First-principles data

At the DFT (r2SCAN) level, Pb8S3Se5 (Pmmm, orthorhombic) shows a ρ_calc of 7.835 g/cc, an average distance from each atom to its closest neighbor of 3.035 angstrom, a unit-cell parameter a of 4.313 angstrom, a length of lattice vector b of 8.627 angstrom and a c of 12.24 angstrom.

At the MACE-MPA-0 (machine-learned potential) level, CSi5N8 (R-3m, rhombohedral) shows a V/N of 8.3 A^3/atom.

At the PBE0@PBE level, zinc-blende ZnS shows a calculated lowest direct bandgap of 3.900 eV. Experiment gives ZnS (F-43m) a band gap of 3.54 eV (sphalerite, 298 K).

At the PET-MAD-S 1.6 (machine-learned potential) level, rhombohedral perovskite AlLaO3 (-2% biaxial strain in the (0001) plane) (remark: doubtful) shows a strain energy per atom of 12.32 meV per atom and an average of the two in-plane principal stresses (tension taken as positive) of -9.497 GPa.

At the DFT (r2SCAN) level, rock-salt YbSe (remark: without LO-TO splitting) shows a highest phonon wavenumber at q = 0 (without LO–TO splitting) of 148 cm-1.

According to LDA (VWN), Sn2Mn (I4/mcm, tetragonal) has a total magnetic moment per atom of 0.63 Bohr magnetons per atom.

At the DFT (r2SCAN) level, a sheet of TaMoSe4 (+1% uniaxial strain in its plane, at right angles to a shortest lattice vector) shows an in-plane strain perpendicular to the loading direction of -0.273 %.

At the DFT (PBEsol) level, Mg2Na2CS (P4mm, tetragonal) (+1.5% biaxial strain in the (001) plane, other dimensions held) shows an electron effective mass m* of 0.16 m_e.

At the DFT (PBEsol) level, Ni5Pt (Pmmm, orthorhombic) (-2% uniaxial strain along [001]) shows a near-Fermi-level density of states (DOS, window half-width ≈ 0.2 eV) of 1.661 states/eV per atom, an electron spin polarization in an energy window around E_F of -75.68 % and a largest atomic spin magnetic moment of 0.686 Bohr magnetons.

At the DFT (PBEsol) level, Al2InScN4 (Imma, orthorhombic) (Imma order with 62% unlike pairs) shows a hole effective mass (harmonic mean over directions) of 0.537 m_e and an E − E(P2/m ordering) of 61.85 meV per atom.

According to DFT (PBEsol), Heusler Fe2MnSi has a V/N of 10.5 A^3/atom. Measurements on it find a volume of 10.92 Å³/atom (diffraction).

According to DFT (PBEsol), TiZr3S8 (Amm2, orthorhombic) has a calculated energy gap of 0.44 eV.